Task: estimate the vdW-DF-cx result for CaGeO3 perovskite [Pnma].
Answer: theoretical band gap 2.34 eV

Q: What does B3LYP give for hexagonal In3Lu5 [P63/mcm]?
A: The formation enthalpy is -0.42 eV atom⁻¹.

Q: What does revPBE+D3 give for tetragonal BiOCl [P4/nmm] (remark: without LO-TO splitting)?
A: The highest Γ-point phonon frequency is 466 cm^-1.

Q: What does r2SCAN+rVV10 give for orthorhombic MgBaF4 [Cmc21]?
A: The single-crystal elastic constant C33 is 105 GPa, the single-crystal elastic constant C44 is 25.7 GPa and the single-crystal elastic constant C66 is 34.3 GPa.

Task: estimate the r²SCAN result for Ag7PbP3S12 [P21/c].
Answer: cohesive energy E_coh 3.29 eV atom⁻¹

Task: estimate the rVV10 result for rhombohedral AlPrO3.
Answer: bulk modulus B 186 GPa

Q: What does BLYP give for CsTa3O6(SeO3)2 [P-3m1]?
A: The length of lattice vector a is 5.641 Å and the c-axis length is 11.215 Å.
When CsTa3O6(SeO3)2 (P-3m1) is measured, a = 5.515, c = 10.571 Å (293 K, diffraction).

Q: What does r2SCAN0 give for monazite-type VLaO4?
A: The formation enthalpy is -3.34 eV atom⁻¹.

Task: estimate the r²SCAN result for cubic BAs [F-43m] (on the r2SCAN+rVV10 structure) (remark: of the electrons alone, at long wavelengths).
Answer: index of refraction 3.05 and birefringence Δn 0.000
As measured, BAs (F-43m) has a refractive index of 3.02 (single crystal, at 778 nm, Brewster angle).

Task: estimate the r2SCAN+D4 result for KBH4 [P42/nmc].
Answer: formation enthalpy -0.46 eV atom⁻¹
When KBH4 (Fm-3m) is measured, the formation enthalpy is -227.4 kJ/mol (298 K).

Q: What does PBEsol give for orthorhombic YTe3 [Cmcm]?
A: The longitudinal elastic wave velocity is 3.26 km s⁻¹, the shear sound velocity is 1.84 km s⁻¹ and the Debye temperature is 186 K.
When it is measured, the Debye temperature is 183.8 K (single crystal, calorimetric, relaxation calorimetry).

Q: What does revPBE+D3 give for rock-salt NaF [Fm-3m]?
A: The highest zone-center phonon frequency with LO-TO splitting is 407 cm^-1 and the LO phonon frequency at Γ is 407 cm^-1.
When it is measured, the zone-centre LO phonon is 414 cm⁻¹ (infrared reflectivity oscillator fit).

Task: estimate the B3LYP result for cubic Co3O4.
Answer: theoretical band gap 3.57 eV

Q: What does LAK give for schafarzikite (FeSb2O4)?
A: The length of lattice vector a is 8.789 Å and the c-axis length is 5.976 Å.
When it is measured, a = 8.59, c = 5.913 Å (diffraction).

Task: estimate the BEEF-vdW, Reuss's bound, as under hydrostatic pressure result for dolomite CaMgC2O6 [R-3].
Answer: bulk modulus B 80 GPa
In the lab, it shows a bulk modulus of 94.1 GPa (dolomite, single crystal, high-pressure single-crystal X-ray diffraction).

Q: What does evGW0 give for chalcopyrite CdGeP2 (r2SCAN-optimized structure)?
A: The theoretical direct gap Eg^dir is 1.73 eV.
In the lab, it shows a band gap of 1.72 eV (chalcopyrite, 298 K, direct).